Ir2RhSn2Y3Zn (space group No. 38)
functional: r2SCAN
field gradient Vzz (Ir): 34.1 ×10²¹ V/m²
field gradient's asymmetry (Ir): 0.53
quadrupole coupling size (Ir): 673 MHz
highest NQR line (Ir): 352 MHz

AlN7O2Si5Sr (space group No. 1)
functional: r2SCAN
remark: signs depend on the cell's orientation
second-harmonic coefficient (d13): -0.45 pm/V
second-harmonic coefficient (d14): -0.01 pm/V
second-harmonic coefficient (d11): 0.00 pm/V

Ba2Pd2In intermetallic (space group No. 15)
functional: r2SCAN
width of hyperbolic range: 0.00 eV

Fe3CoPt4 (space group Pmma)
functional: r2SCAN + SOC
orbital moments (spins along c, Co): 0.068 μB
orbital moments (spins along a, Co): 0.080 μB

BeZnGe2As4 (space group I-42m), As vacancy
functional: HSE06
transition level above valence band (+1/0): 0.36 eV
transition level below conduction band (+1/0): 0.10 eV

CCr2Si2Zr2 (space group No. 12)
functional: r2SCAN + SOC
magnetic anisotropy constant: 0.060 MJ/m³
magnetic anisotropy energy: 0.019 meV per magnetic atom

Fm-3m BaSe(100) on Fm-3m PbSe(100)
functional: r2SCAN+rVV10 with HSE06 band edges
remark: this method missed its lab check
conduction offset (film less substrate): 1.31 eV

monoclinic NiP2 (space group C2/c), on the r2SCAN structure
functional: G0W0@PBE
calculated least direct gap: 0.63 eV
observed: band gap 0.73 eV (optical absorption edge at room temperature)